Compound	Space group	System	measured	Functional	Theoretical band gap [eV]
Al5AsP4	Cm	-	-	AM05	1.22
BN	P-6m2	sheet, 1 layer	BN (P-6m2): optical gap = 6.15 eV (nanostructure, 1 layer, 4 K, deep-UV reflectance contrast)	LDA (VWN)	4.58